According to PET-OMat-S (machine-learned potential), Ca2BVO6 in R3 has a cell volume per atom of 12.0 Å^3/atom. According to RPBE, ordered Hf0.5Zr0.5WO4 in C222 has a calculated band gap of 0.00 eV. At the WC level, a two-dimensional crystal of Ge1 Se1 (uniaxial strain of +2.4% parallel to the shortest primitive vector) shows an electron affinity (EA) of 3.61 eV. According to GFN1-xTB (tight binding), Pb1 Se1 in Cmcm (remark: doubtful: it relaxed to a cell whose proportions differ from the given one's by over 8%) has an energy relative to the rock-salt phase of -12.25 meV/atom. At the DFT-r2SCAN level, La3 Ni5 O14 Si1 in P3 shows a net spin moment of 0.30 μ_B/atom. At the DFT-PBE level, MgS in P3m1 shows an electron effective mass of 0.26 m_e. According to DFT-PBE, ordered Zr0.5Ti0.5O2 in P-4m2 (at a pressure of 5 GPa) (remark: doubtful) has an electron effective mass of 1.01 m_e. According to DFT-PBEsol, Co6 Ge6 Ti1 in P6/mmm (+1% equibiaxial strain in (11-20)) has an average DOS within approximately ±0.4 eV of the Fermi level of 0.822 states/eV per atom, an elastic strain energy of 3.037 meV/atom and an average in-plane stress (σxx + σyy)/2 (tensile > 0) of 4.064 GPa. According to DFT-PBEsol, C1 Co1 Mg1 Ni2 in P4/mmm has a cell volume per atom of 10.6 Å^3/atom. At the PET-OMAD-S (machine-learned potential) level, Mo4 Nb1 Ti1 in P2/m shows a G_VRH of 71.81 GPa, a Young's modulus (Voigt–Reuss–Hill average) of 193.7 GPa, a Poisson's ratio νH in the Hill approximation of 0.349, a longitudinal sound speed in the polycrystalline material of 5.766 km/s, a vt (polycrystal) of 2.780 km/s and a ΘD (elastic) of 372.1 K. At the DFT-PBE level, Ba1 Ge1 in P63/mmc (wurtzite-type initial configuration) shows a calculated band gap of 0.00 eV. At the PET-OMat-S (machine-learned potential) level, ordered Ta0.25Nb0.75As0.5P0.5 in Cm (+2.25% equibiaxial strain in (010)) shows a cell volume per atom of 17.4 Å^3/atom. According to DFT-PBEsol, Ca2 O4 Os1 in Cmce (remark: doubtful) has a cell volume per atom of 12.4 Å^3/atom. According to PET-OMAD-S (machine-learned potential), Hf1 O8 Si3 in C2 (uniaxial strain ∥ [001]: -0.8%) has a cell volume per atom of 17.9 Å^3/atom. According to DFT-PBEsol, a two-dimensional crystal of Cd1 H2 O2 has a calculated band gap of 2.22 eV. According to DFT-PBEsol, Al2 As4 Ga4 P1 Sb1 in C2 has a minimum first-shell distance around Ga of 2.401 angstrom and a distance from Ga to its farthest first-shell neighbor of 2.584 angstrom. According to DFT-PBEsol, fcc Ir in Fm-3m has an average DOS within approximately ±0.2 eV of the Fermi level of 0.905 states/eV per atom, a mean Fermi velocity ⟨vF⟩ of 7.938 10⁵ m/s, a G_VRH of 242.5 GPa, a Young's modulus (Voigt–Reuss–Hill average) of 603.0 GPa, an elastic modulus C11 of 648.7 GPa and an elastic modulus C12 of 262.4 GPa. Measurements on it find a shear modulus of 210 GPa (fcc), a Young's modulus of 530 GPa (fcc, approximate), a C11 of 580 GPa (single crystal, 300 K) and a C12 of 242 GPa (single crystal, 300 K). At the DFT-r2SCAN level, luzonite AlGa3As4 in P-43m shows a calculated band gap of 1.28 eV. Experiment gives Ga0.75Al0.25As (alloy, F-43m) a band gap of 1.81 eV (film, 300 K, direct, reflectivity). According to SevenNet-l3i5 (machine-learned potential), Co1 Ge1 Ni3 Si3 in Pm has a heat of formation of -0.46 eV/atom. According to SevenNet-0+D3(BJ) (machine-learned potential), Ga5Al3Se6S2 in P3m1 (+2% biaxial strain in the (0001) plane) has an elastic strain energy of 5.517 meV/atom and an average in-plane stress (σxx + σyy)/2 (tensile > 0) of 1.815 GPa. At the optB86b-vdW level, ordered SrZr0.5Ti0.5O3 in Pmna (remark: doubtful) shows an electron effective mass of 0.80 m_e. At the DFT-PBE level, ordered CaZr0.5Ti0.5O3 in P4mm (remark: doubtful) shows a hole eff. mass (directional harmonic avg.) of 1.527 m_e. At the vdW-DF-cx level, O2 Sn1 in I4/m (uniaxial strain ∥ [001]: +0.8%) shows a calculated band gap of 1.47 eV. As measured, unstrained O2 Sn1 (rutile, P42/mnm) has a band gap of 3.8 eV (powder, UV-vis-NIR diffuse reflectance). At the r2SCAN+rVV10 level, PbGe2C in P3m1 shows a cell volume per atom of 19.2 Å^3/atom.